DFT results

At the PBE level, ordered Sn0.2Si0.8C in P3m1 (-3.6% (0001) biaxial strain) shows a calculated Eg^dir of 1.822 eV.
At the HSE06@PBE level, InGa2AlO6 in Cm (6 GPa) shows a calculated Eg^dir of 4.009 eV.
At the GW (G₀W₀@PBE) level, cubic aluminum antimonide (-1.6% uniaxial strain parallel to [110]) shows a calculated Eg^dir of 2.282 eV. Measurements on unstrained AlSb (zincblende, F-43m) find a smallest direct gap of 2.3 eV (295 K, critical point E0, electroreflectance).
At the rSCAN level, Ti3Si5C8 in P-4 shows a calculated Eg^dir of 1.310 eV.
According to vdW-DF-C09, Hg4GaVO8 in F222 ([001]–[010] shear strain: +1.8%) has a calculated Eg^dir of 0.871 eV.
At the GW (G₀W₀@PBE) level, KNaO in F-43m (20 GPa) shows a calculated Eg^dir of 5.210 eV.
At the HSE06 level, a sheet of BiSbSe3 shows a calculated Eg^dir of 1.540 eV.
According to HSE06@PBE, Al2TaNbO8 in Cm (+0.75% (001) biaxial strain) has a calculated Eg^dir of 5.827 eV.
According to PBEsol, chalcopyrite NaPN2 (-0.8% (001) biaxial strain) has a calculated Eg^dir of 4.785 eV.
According to LDA, SnSiSSe3 in P3m1 (remark: doubtful: the gap is so narrow that the bands may be crossed or inverted) has a calculated Eg^dir of 0.661 eV.
According to PBE0, ordered Sc0.25In0.75N in Pm-3m (-2.4% uniaxial strain parallel to [111]) has a calculated Eg^dir of 2.229 eV.
According to HSEsol, La2Lu2N3F3 in Pm (+2% (001) biaxial strain) has a calculated Eg^dir of 3.037 eV.
At the HSE06@PBE level, gamma-Si3N4 in Fd-3m (at 1.5 GPa) shows a calculated Eg^dir of 4.708 eV. In the lab, Si3N4 (γ, spinel, Fd-3m) at ambient pressure shows a band gap of 5.05 eV.
At the HSE06@PBE level, orthorhombic calcium fluoride shows a calculated Eg^dir of 9.962 eV. In experiments on CaF2 (fluorite, Fm-3m), the smallest direct gap is 11.7 eV (single crystal, Γ15-Γ1 interband transition, above exciton peak, reflection spectra).
According to HSE06, rutile germanium dioxide (2.5 GPa) has a calculated Eg^dir of 3.680 eV. Experiment gives GeO2 (rutile, P42/mnm) at ambient pressure a band gap of 4.68 eV (10 K, optical absorption).
At the HSE06 level, wurtzite gallium arsenide shows a calculated Eg^dir of 1.406 eV. Experimentally, GaAs (F-43m) has a band gap of 1.42 eV (300 K, bulk).
At the r²SCAN0 level, BaGeZr2O6 in Pmm2 shows a calculated Eg^dir of 5.621 eV.
At the optB88-vdW level, ScCu2InO4 in P-3m1 (+3% (0001) biaxial strain) shows a calculated Eg^dir of 1.041 eV.
At the LAK level, ordered InP0.5As0.5 in R3m (+2% uniaxial strain parallel to [11-20]) shows a calculated Eg^dir of 0.520 eV.
According to HSE06@PBE, GaAl3O6 in R3 (+1.6% biaxial strain in the (0001) plane) has a calculated Eg^dir of 5.903 eV. In experiments on GaAl3O6 (alloy, R-3c), the band gap is 7.88 eV (film, XPS energy-loss onset).
At the PBE level, SrAl2HfO6 in P4/mmm shows a calculated Eg^dir of 2.788 eV.
According to HSE06, ordered AlAs0.5Sb0.5 in P-4m2 (+2% uniaxial strain parallel to [110]) has a calculated Eg^dir of 1.363 eV.
At the PBE+D4 level, Rb2TeO3 in C2/m shows a calculated Eg^dir of 3.648 eV.
According to HSE06@PBE, GeSi2N4 in Pm (-2% (100) biaxial strain) has a calculated Eg^dir of 5.487 eV.